Simulation summary

EuZn2P2 (P-3m1) was studied in r2SCANh, where its a equals 4.067 Å and its unit cell dimension c equals 6.960 Å. In experiments on it, a = 4.087 Å (trigonal CaAl2Si2-type, experimental lattice parameter from earlier work).